Calculated properties

Ga2Te5 (space group C2/m, monoclinic); HSE06 hybrid DFT; computed least direct gap 1.22 eV; computed band gap with spin-orbit coupling 0.79 eV [experiment: Ga2Te5 (I4/m): smallest direct gap = 1.36 eV (film, optical absorption corrected for scattering)]
CsAlO2 (space group Cmce, orthorhombic); r2SCAN meta-GGA; net magnetic moment 0.00 μB per atom
In4S3 (space group C2/m, monoclinic); r2SCAN meta-GGA; computed least direct gap 1.55 eV
PdIn (space group Pm-3m), wavelength: 633, thickness: 10; PBEsol, for the best-conducting or the mean polarisation (remark: above a zero of ε1 at 3.54 eV that is too damped to count); energy of the lowest plasmon for the best-conducting or the mean polarisation 11.20 eV
Ni2V2O7 (space group C2/m); r²SCAN+U; strength of the strongest infrared line 3652 km/mol per formula unit; strength per volume of all the infrared lines 119.88 km/mol per Å³; share of the strongest infrared line in the strength of all 23 %; highest vibration at Γ, without the longitudinal shift 923 cm⁻¹
Pt13Ag3 (space group P-6m2); r2SCAN meta-GGA; density 19.05 g/cm³; energy above competing phases 60 meV/atom; cohesive energy 5.12 eV/atom; states at Fermi level 0.98 per eV per atom
Y2ScN2Cl (space group P6_3/mmc, hexagonal); r2SCAN meta-GGA; bulk modulus 110 GPa
Cs2ZnGeTe4 (space group C2/c); HSE06 hybrid DFT; computed band gap 1.20 eV
Cs2PtTe8Se8 (space group P-4b2), temperature: 300; r²SCAN+rVV10; lattice thermal conductivity along c at 300 K by the Boltzmann equation in r2SCAN 0.18 W/(m K)
NbAl5 (space group P6_322, hexagonal); isotropic Eliashberg theory in r²SCAN; superconducting temperature by isotropic Eliashberg theory 13.8 K
Sc2Se3 (space group Fddd, orthorhombic); r2SCAN meta-GGA; density 4.47 g/cm³; energy above competing phases -100 meV/atom; cohesive energy 5.10 eV/atom [experiment: density = 4.55 g/cm³ (Sc2S3 type, orthorhombic, 298 K), cohesive energy = 4.91 eV per atom (heats of formation)]
Y2NiZn (space group Fm-3m, cubic), (3 1 1) slab, nonmagnetic calculation; r2SCAN meta-GGA; work function 3.10 eV